β-CrPO₄ (-3% (001) biaxial strain) was studied in DFT (PBEsol) (remark: not the ground state), where its net spin moment equals 0.50 μB per atom. In₃B₅As₈ [Pm, no. 6] was studied in DFT (PBEsol), where its calculated VBM–CBM gap equals 0.00 eV. Ni₄YB [P6/mmm, no. 191] was studied in LDA (VWN), where its near-Fermi-level density of states (DOS, window half-width ≈ 0.4 eV) equals 0.582 states/eV per atom. A 2D slab of Sn₂HfS₄Se₂ (biaxial strain ε∥ = -2.4%) was studied in DFT (PBE), where its strain energy Es equals 12.61 meV per atom and its mean in-plane stress (σxx + σyy)/2 (negative in compression) equals -2.143 N/m. mitrofanovite Pt₃Te₄ (+3% (0001) biaxial strain) was studied in PBE+D3(BJ), where its lattice parameter a equals 4.122 angstrom, its c lattice constant equals 33.66 angstrom, its crystal density equals 11.02 g/cc, its mean NN distance equals 2.679 angstrom, its minimum first-shell coordination distance d_min of Pt equals 2.648 angstrom and its first-shell Pt bond distance (max.) equals 2.753 angstrom. As measured, unstrained Pt3Te4 (R-3m) has a = 3.987, c = 35.361 Å (powder X-ray diffraction). Ni₄Li₃O₄F₃ [I4/mmm, no. 139] was studied in PBE+U, where its net spin moment equals 0.00 μB per atom. Zn₃CdMg₂Te₆ [P3m1, no. 156] was studied in DFT (PBEsol), where its crystal density equals 5.055 g/cc, its mean NN distance equals 2.679 angstrom, its lattice parameter a equals 4.417 angstrom, its c lattice constant equals 21.83 angstrom and its ⟨dNN⟩ (Cd site, 4-fold coordination) equals 2.775 angstrom. Within DFT (PBEsol), Sn₃WO₈ [Pmmm, no. 47] (+1% (100) biaxial strain) is found to have a volume of 12.4 Å³/atom. Within DFT (PBE), TiHfSrBaO₆ [Cm, no. 8] (+2% uniaxial deformation along [001], cell otherwise fixed) is found to have a CBM effective mass of 0.73 m₀. Ni₃Pd₂Co [C2, no. 5] (-3% uniaxial strain parallel to [001]) was studied in MACE-MPA-0 (machine-learned potential) (remark: doubtful), where its volume equals 12.7 Å³/atom. Within DFT (PBEsol), PbCaO₃ [Pm-3m, no. 221] is found to have a crystal density of 6.630 g/cc, a mean NN distance of 2.273 angstrom, a lattice parameter a of 4.197 angstrom and a ⟨dNN⟩ (Ca site, 12-fold coordination) of 2.968 angstrom. Within DFT (PBEsol), Y3AlO6 [R3] (-0.8% biaxial strain in the (0001) plane) is found to have a volume of 12.4 Å³/atom. Within MACE-MPA-0 (machine-learned potential), ZrTaSi₂ [R-3m, no. 166] is found to have a volume of 17.9 Å³/atom. Within DFT (PBEsol), Sc2CrN2O2 [P-6m2] is found to have a near-Fermi-level density of states (DOS, window half-width ≈ 0.2 eV) of 0.158 states/eV per atom, a spin polarisation of the electronic states near the Fermi level of -22.14 % and a maximum local spin moment of 1.381 Bohr magnetons. Within DFT (LDA), IrRu₂HfO₈ [C2/m, no. 12] (+2.4% uniaxial strain parallel to [100]) is found to have a near-Fermi-level density of states (DOS, window half-width ≈ 0.4 eV) of 0.661 states/eV per atom. Cs3BiCl6 [Fm-3m] was studied in DFT (PBEsol), where its enthalpy of formation equals -1.65 eV per atom.